## Chevrel-phase NpMo6Se8 (R-3), +1% biaxial strain in the (0001) plane
PBEsol results
volume: 19.8 Å³/atom

## AlFe₂B₂ (Cmmm, no. 65), under biaxial strain of +1.6% in the (001) plane
CHGNet 0.3.0 (machine-learned potential) results
volume: 9.3 Å³/atom
measured: unstrained AlFe2B2 (Cmmm): volume 9.28 Å³/atom (diffraction)